Simulation summary

Formula; Symmetry; Case; Theory; Remark; Result; observed
LaFe3Si2; P6/mmm; +2.4% biaxial strain parallel to (0001); DFT (PBE); doubtful; "lattice constant c 3.621 Å; strain normal to the (0001) plane -2.178 %"; -
Pb2ZrSnO6; P4mm; -1.5% biaxial strain in the (100) plane; DFT (PBEsol); -; "lattice constant c 8.169 Å; density 8.663 g/cm³; mean distance to the nearest neighbour 2.130 Å; shortest distance from Zr to its first shell of neighbours 1.992 Å; longest distance from Zr to its first shell of neighbours 2.142 Å; strain normal to the (100) plane 1.049 %"; -
LiOH; P4/nmm; +0.75% [100] uniaxial strain; PBE+D3(BJ); -; "lattice constant c 4.049 Å; density 1.587 g/cm³; mean distance to the nearest neighbour 1.295 Å; shortest distance from H to its first shell of neighbours 0.970 Å; longest distance from H to its first shell of neighbours 0.970 Å; mean transverse strain -0.228 %"; "unstrained LiOH (P4/nmm): density 1430 kg/m³, or 1.43 g/cm³; unstrained LiOH (tetragonal, P4/nmm): a = 3.56, c = 4.34 Å"
AuInO2; P6_3/mmc; +1.2% [11-20] uniaxial strain; DFT (PBEsol); -; "lattice constant c 12.30 Å; density 9.679 g/cm³; mean distance to the nearest neighbour 2.070 Å; shortest distance from O to its first shell of neighbours 2.034 Å; longest distance from O to its first shell of neighbours 2.190 Å; mean transverse strain -0.323 %"; -
TiNbN2; P4/mmm; +2% [100] uniaxial strain; DFT (PBE); -; "lattice constant c 4.316 Å; density 6.796 g/cm³; mean distance to the nearest neighbour 2.158 Å; shortest distance from Nb to its first shell of neighbours 2.158 Å; longest distance from Nb to its first shell of neighbours 2.186 Å; mean transverse strain -0.642 %"; -
InAlO3; R32; -2.4% biaxial strain parallel to (10-10); DFT (PBE); -; "lattice constant c 13.44 Å; density 5.942 g/cm³; mean distance to the nearest neighbour 1.960 Å; shortest distance from Al to its first shell of neighbours 1.897 Å; longest distance from Al to its first shell of neighbours 2.008 Å; strain normal to the (10-10) plane 2.099 %"; -
RbAu3BrICl2; P4/mmm; -; DFT (PBEsol); doubtful; lattice constant c 6.850 Å; -
FeRuCo3Ni3; P-4m2; -1% uniaxial strain along [100]; DFT (PBE); -; "lattice constant c 7.077 Å; density 9.285 g/cm³; mean distance to the nearest neighbour 2.497 Å; shortest distance from Ru to its first shell of neighbours 2.527 Å; longest distance from Ru to its first shell of neighbours 2.559 Å; mean transverse strain 0.378 %"; -
Ti3Ta2Al11; P4mm; +3.6% [100] uniaxial strain; DFT (PBEsol); doubtful; lattice constant c 16.42 Å; -
KCu2PBr; I4mm; at 2 GPa; DFT (PBE); doubtful; lattice constant c 14.57 Å; -
BaZnCO3F2; P6_3/m; +1.5% biaxial strain parallel to (10-10); DFT (PBEsol); -; "lattice constant c 9.919 Å; density 4.950 g/cm³; mean distance to the nearest neighbour 1.750 Å; shortest distance from Zn to its first shell of neighbours 2.009 Å; longest distance from Zn to its first shell of neighbours 2.024 Å; strain normal to the (10-10) plane -1.096 %"; unstrained BaZnCO3F2 (P63/m): a = 4.852, c = 9.854 Å (diffraction)
rutile GeO2; P42/mnm; +2% biaxial strain in the (100) plane; DFT (PBE); -; "lattice constant c 2.966 Å; density 5.830 g/cm³; mean distance to the nearest neighbour 1.922 Å; shortest distance from O to its first shell of neighbours 1.922 Å; longest distance from O to its first shell of neighbours 1.949 Å; strain normal to the (100) plane -2.115 %"; "unstrained GeO2 (argutite (tetragonal), P42/mnm): a = 4.395, c = 2.852 Å; unstrained GeO2 (tetragonal, P42/mnm): density 6.24 g/cm³"
LaCeH6; R-3m; -3.6% biaxial strain parallel to (11-20); DFT (PBEsol); -; "lattice constant c 18.17 Å; density 6.213 g/cm³; mean distance to the nearest neighbour 2.218 Å; shortest distance from H to its first shell of neighbours 2.179 Å; longest distance from H to its first shell of neighbours 2.745 Å; strain normal to the (11-20) plane 2.455 %"; -
MgZn3O4; R3m; -1% [1-100] uniaxial strain; DFT (PBEsol); -; "lattice constant c 31.55 Å; density 4.996 g/cm³; mean distance to the nearest neighbour 1.969 Å; shortest distance from Zn to its first shell of neighbours 1.971 Å; longest distance from Zn to its first shell of neighbours 1.980 Å; mean transverse strain 0.365 %"; -
Ti6VSiC4; P-6m2; +3% biaxial strain in the (10-10) plane; DFT (PBEsol); -; "lattice constant c 18.70 Å; density 4.621 g/cm³; mean distance to the nearest neighbour 2.203 Å; shortest distance from V to its first shell of neighbours 2.903 Å; longest distance from V to its first shell of neighbours 3.102 Å; strain normal to the (10-10) plane -1.604 %"; -
PbF4; I4/mmm; -; PBE+D3(BJ); doubtful; lattice constant c 8.228 Å; a = 4.247, c = 8.03 Å (SnF4 type)
CuSnO2; P4mm; +1.5% [001] uniaxial strain; PBE+D3(BJ); doubtful; lattice constant c 4.120 Å; -
ZrVWC2; R3m; -; DFT (PBEsol); doubtful; "lattice constant c 21.71 Å; mean distance from the Zr site to its 3 nearest neighbours 2.223 Å"; -
MgZnO2; R-3m; -1% uniaxial strain along [1-100]; DFT (PBEsol); -; "lattice constant c 14.65 Å; density 5.319 g/cm³; mean distance to the nearest neighbour 2.096 Å; shortest distance from O to its first shell of neighbours 2.088 Å; longest distance from O to its first shell of neighbours 2.147 Å; mean transverse strain 0.276 %"; -
Sr2RuNbO6; I4/m; -2% uniaxial strain along [110]; DFT (PBEsol); -; "lattice constant c 7.998 Å; density 6.324 g/cm³; mean distance to the nearest neighbour 2.095 Å; shortest distance from Sr to its first shell of neighbours 2.607 Å; longest distance from Sr to its first shell of neighbours 3.015 Å; mean transverse strain 0.429 %"; -
LaThRu6B4; P6/mmm; -3% biaxial strain parallel to (10-10); DFT (r2SCAN); -; "lattice constant c 5.926 Å; density 10.81 g/cm³; mean distance to the nearest neighbour 2.307 Å; shortest distance from Ru to its first shell of neighbours 2.173 Å; longest distance from Ru to its first shell of neighbours 2.189 Å; strain normal to the (10-10) plane 2.667 %"; -
NaSn2As2; R-3m; -1.2% [1-100] uniaxial strain; DFT (PBEsol); -; "lattice constant c 27.55 Å; density 5.395 g/cm³; mean distance to the nearest neighbour 2.750 Å; shortest distance from Na to its first shell of neighbours 3.061 Å; longest distance from Na to its first shell of neighbours 3.076 Å; mean transverse strain 0.378 %"; unstrained NaSn2As2 (R-3m): a = 4.006, c = 27.581 Å (diffraction)
SmPd2Ga2; I4/mmm; -1.6% uniaxial strain along [100]; DFT (PBE); -; "lattice constant c 10.93 Å; density 8.554 g/cm³; mean distance to the nearest neighbour 2.683 Å; shortest distance from Pd to its first shell of neighbours 2.537 Å; longest distance from Pd to its first shell of neighbours 2.546 Å; mean transverse strain 0.601 %"; unstrained SmPd2Ga2 (I4/mmm): a = 4.217, c = 10.414 Å (298 K, diffraction)
HfTi2Nb2N5; R-3m; +2.4% [11-20] uniaxial strain; DFT (PBEsol); -; "lattice constant c 37.34 Å; density 8.534 g/cm³; mean distance to the nearest neighbour 2.144 Å; shortest distance from Hf to its first shell of neighbours 2.200 Å; longest distance from Hf to its first shell of neighbours 2.217 Å; mean transverse strain -0.665 %"; -